Calculated properties

Crystal	Space group	System	Functional	Theoretical maximum gap around the Fermi energy [eV]	Theoretical HOMO-LUMO energy gap ΔEHL [eV]	observed
CuAu-type copper indium sulfide	-	-	B3LYP	1.414	1.414	CuInS2 (I-42d): band gap = 1.5 eV (optical absorption and thermoreflectance)
HgCd6S4Se3	R3m, rhombohedral	In at the Cd position (In_Cd) (site 4 of 6), 1/18 substitution	r2SCAN	0.594	0.000	-